First-principles data

SevenNet-l3i5 (machine-learned potential) run on Cs2NiRhS4 in P2/c, -1% uniaxial strain along [010] finished: mean atomic volume = 23 Å³/atom
DFT (PBEsol) run on MgIr2Ga2 in P4/mbm, at 3 GPa finished: mean atomic volume = 15 Å³/atom
BEEF-vdW run on PbGeSi4N8 in I-4 finished: mean atomic volume = 11 Å³/atom
DFT (PBEsol) run on SrPbO3 (strontium lead oxide) in I4/mcm finished: mean atomic volume = 15 Å³/atom [measured: SrPbO3 (Pnma): volume = 14.54 Å³/atom (diffraction)]
hybrid DFT (HSE06) run on AgLi2AsSeS3 in Cm, (100) in-plane biaxial strain of -2.4% finished: mean atomic volume = 21 Å³/atom
TM run on K2SeCl2Br4 in I4/m finished: mean atomic volume = 29 Å³/atom
MACE-MPA-0 (machine-learned potential) run on TaNbMn2Ni4 in P4/mmm, +0.5% uniaxial strain along [001] finished: mean atomic volume = 13 Å³/atom
r2SCAN-L run on RuHf6TeSe in P-6 finished: mean atomic volume = 20 Å³/atom
DFT (r2SCAN) run on Zn4ScAlO7 in P63/mmc finished: mean atomic volume = 11 Å³/atom
MS-B86bl run on intermetallic RuNiAl in P3m1 (remark: doubtful) finished: mean atomic volume = 13 Å³/atom
PET-OMAD-S (machine-learned potential) run on AuSb3O6 in P2/m finished: mean atomic volume = 15 Å³/atom
DFT (PBEsol) run on SrMnSb2 in P4/nmm, -0.75% biaxial strain in the (001) plane finished: mean atomic volume = 26 Å³/atom
DFT (r2SCAN) run on intermetallic VNi in P4/mmm finished: mean atomic volume = 12 Å³/atom
DFT (r2SCAN) run on In3BP4 in Amm2 finished: mean atomic volume = 22 Å³/atom
DFT (PBEsol) run on Nb2TaC2 (niobium tantalum carbide) in C2/c finished: mean atomic volume = 13 Å³/atom
DFT (r2SCAN) run on Ti2Ni12Si7 (titanium nickel silicide) in P-3 finished: mean atomic volume = 12 Å³/atom
DFT (PBEsol) run on K2TaI6 (potassium tantalum iodide) in Fm-3m finished: mean atomic volume = 39 Å³/atom
PET-OMAD-S (machine-learned potential) run on corundum-type In2S3 finished: mean atomic volume = 22 Å³/atom [measured: volume = 21.83 Å³/atom (diffraction)]
HSE06+D3 run on C4H5N3O2 in P1, +1.5% uniaxial strain along [100] finished: mean atomic volume = 10 Å³/atom [measured: unstrained C4H5N3O2 (P1): volume = 9.69 Å³/atom (105 K, diffraction)]
PET-OMat-S+D3(BJ) (machine-learned potential) run on RbAlS2 (rubidium aluminum sulfide) in C2/c finished: mean atomic volume = 27 Å³/atom
DFT (LDA) run on AgCd2InSe4 (silver cadmium indium selenide) in I-42m finished: mean atomic volume = 27 Å³/atom
PET-OMAD-S (machine-learned potential) run on alpha-cristobalite GeO2 in P41212 finished: mean atomic volume = 15 Å³/atom [measured: GeO2 (P42/mnm): volume = 9.22 Å³/atom (diffraction)]
MACE-MPA-0 (machine-learned potential) run on HfTi5Ga2O2 (hafnium titanium gallium oxide) in Amm2 finished: mean atomic volume = 14 Å³/atom
DFT (r2SCAN) run on X2-Y2SiO5 finished: mean atomic volume = 13 Å³/atom [measured: volume = 13.32 Å³/atom (diffraction)]